Compound & Space group & System & Method & Atomic volume [Å^3/atom] & expt. \\
\hline
Ga₄N₃Sb & P3m1 & pressurized to 1 GPa & DFT-LDA & 15 & - \\
rock-salt niobium nitride & - & pressurized to 2.5 GPa & DFT (PBE) & 11 & NbN (Fm-3m) at ambient pressure: volume 10.52 Å³/atom (diffraction) \\
PdCo₆ & P3̄m1 & +0.75% (0001) biaxial strain & PET-OMat-S (machine-learned potential) & 12 & - \\
β-zinc pyrophosphate & - & pressurized to 3 GPa & DFT (PBE) & 11 & Zn2P2O7 (C2/c) at ambient pressure: volume 11.02 Å³/atom (350 K, diffraction) \\
Mn3Ga & Pm-3n & +0.5% uniaxial strain along [111] & DFT (PBEsol) & 11 & - \\
tetragonal strontium titanate & - & - & PET-MAD-S 1.6+D3(BJ) (machine-learned potential) & 12 & volume 11.84 Å³/atom (diffraction) \\
HfSi₇C₈ & P3m1 & - & MACE-MPA-0 (machine-learned potential) & 11 & - \\
PtNbHfSe₆ & P3m1 & - & PBE+D3(BJ) & 22 & - \\
scheelite-type sodium perrhenate & - & - & SevenNet-l3i5 (machine-learned potential) & 15 & - \\
Ir₂FeMoB₂ & Pmn2₁ & - & DFT (PBEsol) & 11 & - \\
InPd₅As & P4/mmm & - & DFT (PBE) & 17 & - \\
PtNiGe2 & P21/m & -0.75% biaxial strain in the (001) plane & optB88-vdW & 16 & - \\
PdNi6Al & P4/mmm & -0.8% biaxial strain in the (001) plane & PET-OMat-S (machine-learned potential) & 12 & - \\
cubic niobium carbide & - & -1.5% (111) biaxial strain & r2SCAN meta-GGA & 11 & unstrained NbC (Fm-3m): volume 11.16 Å³/atom (diffraction) \\
indium oxide & P3̄m1 & - & PBE+D3(BJ) & 13 & In2O3 (R-3c): volume 12.61 Å³/atom (diffraction) \\
Mo₃WN₄ & C2/m & +2.4% (100) biaxial strain & DFT (PBEsol) & 10 & - \\
CrSr₃N₃ & P6₃/m & uniaxial strain ∥ [0001]: +3% & DFT (PBE) & 20 & - \\
ZnCdSeTe & R3m & - & Stillinger-Weber (force field) & 28 & - \\
molybdenum monoboride & I4₁/amd & - & DFT (PBE) & 10 & volume 10.23 Å³/atom (diffraction) \\
NiCoSi₄ & C2/m & uniaxial strain ∥ [001]: +1.5% & GFN1-xTB (tight binding) & 14 & - \\
MoZrSi₄ & Cmme & - & PET-OMAD-S (machine-learned potential) & 15 & - \\
Pt2GeSi & P21/m & - & DFT (PBEsol) & 16 & - \\
rutile hafnium oxide & - & - & WC & 12 & HfO2 (P21/c): volume 11.53 Å³/atom (diffraction) \\
SnNbS₂ & P6₃/mmc & - & DFT (PBEsol) & 20 & volume 20.78 Å³/atom (diffraction) \\